Y2SiTe (R-3m)
functional: hybrid DFT (HSE06)
net magnetic moment μ: 0.00 μB per atom

Zr₆ON₅ (C2/m), (101̄) slab
functional: DFT (r2SCAN)
E_vac − E_F: 2.07 eV

LaNaSb (P6₃/mmc)
functional: DFT (r2SCAN)
E_form of the lowest-energy stoichiometric antisite pair: 0.33 eV

LiZn2GaS4 (I-42m), (102) surface
functional: DFT (r2SCAN)
γ_surf: 0.58 J/m²

orthorhombic CrGdO₃
functional: r²SCAN+U+rVV10
enthalpy of formation: -3.19 eV per atom

TlCa₃N (Pm3̄m)
functional: r²SCANh
ρ_calc: 4.73 g/cm³
formation energy ΔE_cp relative to the most competing phases: 36 meV atom⁻¹

Hg₃Tl₂S₄ (C2/c)
functional: r²SCAN+rVV10
volume: 25.4 A^3/atom
measured: volume 25.07 Å³/atom (293 K, diffraction)

CsScP2S7 (C2), temperature: 300, carriers: electrons, doping: 19
functional: AMSET in r²SCAN with spin-orbit coupling
electron mobility at 300 K (AMSET): 4 cm²/(V s)
S (AMSET, n_e = 10¹⁹ cm⁻³, T = 300 K): -358 uV/K
AMSET-calculated power factor (PF) at 300 K, maximised over electron concentration: 7.0 μW/(cm K²)